How well do first-principles methods describe EuPdIn (Pnma)?

### Volume
| source | value | notes |
|---|---|---|
| lab | 23.71 Å³/atom | diffraction |
| DFT-r2SCAN | 23.65 Å³/atom | calculated |
| PBE+U | 24.94 Å³/atom | calculated |
| DFT-PBE | 24.1 Å³/atom | calculated |

### Band gap
| source | value | notes |
|---|---|---|
| lab | 0 eV | metallic, no gap |
| DFT-PBE | 0.00 eV | calculated |
| DFT-r2SCAN | 0.00 eV | calculated |